Calculated properties

- ZrMo2O8 [P-3m1]: optB88-vdW (remark: doubtful: it relaxed to a cell whose proportions differ from the given one's by over 8%) cell volume per atom 14.8 Å^3/atom [observed: ZrMo2O8 (C2/c): volume 13.00 Å³/atom (diffraction)]
- Sc<sub>2</sub>AsSe [R-3m, rhombohedral]: TM calculated band gap E<sub>g</sub> 0.00 eV
- TiNbAu [P-3m1]: r2SCAN unit-cell parameter a 4.490 Å, c-axis length 5.817 Å, density 11.04 g/cm^3, mean distance to the closest neighbouring atom 2.740 Å
- Cu<sub>2</sub>AlGaCl<sub>8</sub> [C2, monoclinic]: PBEsol polycrystalline shear modulus in the Voigt-Reuss-Hill approximation 6.38 GPa, Young's modulus E in the Hill approximation 14.97 GPa, max. Γ phonon freq. (computed cell) 478.9 cm⁻¹, enthalpy of mixing ΔH<sub>mix</sub> from the I-4 end members CuGaCl<sub>4</sub> and CuAlCl<sub>4</sub> -0.039 meV/atom, Voigt-Reuss-Hill Poisson ratio ν<sub>VRH</sub> 0.173, longitudinal wave velocity of the polycrystalline aggregate 2.394 km/s
- Ba<sub>2</sub>Pb<sub>2</sub>P<sub>2</sub>O [I4/mmm, tetragonal]: HSE06 single-crystal elastic constant C44 21.64 GPa, Voigt-Reuss-Hill Poisson ratio ν<sub>VRH</sub> 0.261, longitudinal wave velocity of the polycrystalline aggregate 3.690 km/s, transverse elastic wave velocity in the polycrystal 2.099 km/s, θ<sub>D</sub> from elastic constants 228.7 K
- rhombohedral Al<sub>4</sub>C<sub>3</sub>, (10-10) plane strained biaxially by -1%: PET-MAD-S 1.6 (machine-learned potential) cell volume per atom 11.4 Å^3/atom [observed: unstrained Al4C3 (R-3m): volume 11.42 Å³/atom (diffraction)]
- BaGa2Ge2 [I4/mmm]: HSE06 formation energy -0.36 eV/atom
- Y<sub>2</sub>N [I4<sub>1</sub>/amd, tetragonal]: PBEsol formation energy -1.16 eV/atom
- Hf<sub>2</sub>Sn<sub>3</sub>S<sub>4</sub>Se<sub>6</sub> [P3m1, trigonal]: rVV10 lowest Γ-point phonon frequency excluding acoustic modes (imaginary reported as negative) 12.03 cm⁻¹
- CsK<sub>2</sub>TlCl<sub>4</sub> [P2/m, monoclinic]: PBEsol electron effective mass 0.67 m₀
- NaSrCO<sub>3</sub>F [P-6m2, hexagonal]: PBEsol (remark: doubtful) hole effective mass (harmonic mean over directions) 1.735 m₀
- Ni<sub>2</sub>GeSb [P-6m2, hexagonal]: r²SCAN+rVV10 Fermi-surface average of v<sub>F</sub> 6.605 10⁵ m/s
- TaMo<sub>3</sub> [Fm-3m, cubic]: r2SCAN cell volume per atom 16.1 Å^3/atom
- ZrS<sub>3</sub> [P2<sub>1</sub>/m, monoclinic], uniaxial strain ∥ [100]: +2%, transverse dimensions constant: LDA (remark: without LO-TO splitting) highest-frequency Γ mode without LO–TO splitting 514 cm⁻¹ [observed: unstrained ZrS3 (monoclinic ZrS3 type, P21/m): highest zone-centre phonon 527 cm⁻¹ (Raman spectroscopy)]
- In2PSb [R3m]: PBEsol cell volume per atom 29.8 Å^3/atom
- WCo2Ni [P4/mmm], on the lattice of TiCo2Ni: MACE-MPA-0 (machine-learned potential) lowest Γ-point phonon frequency excluding acoustic modes (imaginary reported as negative) 128.3 cm⁻¹